Benchmark for α-Ga2O3

Bulk modulus. Calculations give 235 GPa with r2SCAN+U, 235 GPa with DFT-r2SCAN, 218.8 GPa with DFT-PBEsol, 234.1 GPa with the RPA on the bulk modulus (on r2SCAN's orbitals), 236 GPa with DFT-HSE06, 222 GPa with PET-MAD-S 1.6 (machine-learned potential), 211.3 GPa with PET-OMAD-S (machine-learned potential), 202.2 GPa with SevenNet-0 (machine-learned potential), 199.6 GPa with DFT-PBE, 230 GPa with AFQMC on the volume (with the RPA's size correction), 212 GPa with SevenNet-0+D3(BJ) (machine-learned potential), 138 GPa with GFN1-xTB (tight binding) and 240 GPa with r2SCAN+rVV10. In the lab it is 220 GPa (powder, synchrotron X-ray diffraction in a diamond-anvil cell).

Band gap. Calculations give 3.33 eV with SCAN, 4.51 eV with GW (G0W0@PBE), 2.67 eV with DFT-PBEsol, 3.14 eV with MS1, 4.56 eV with GW (G0W0@PBEsol), 2.64 eV with DFT-PBE, 5.22 eV with GW (G0W0@r2SCAN), 4.62 eV with DFT-HSE06, 4.85 eV with mBJ, 4.62 eV with B3LYP, 2.70 eV with DFT (LDA), 3.46 eV with DFT-r2SCAN, 3.43 eV with r2SCAN+D3(BJ) and 5.47 eV with evGW0. In the lab it is 5.1 eV (α, corundum).

Lattice constant c. Calculations give 13.44 Å with DFT-HSE06, 13.46 Å with DFT-PBEsol, 13.64 Å with DFT-PBE, 13.33 Å with DFT (LDA) and 13.47 Å with DFT-r2SCAN. Experiment gives 13.439 Å (corundum).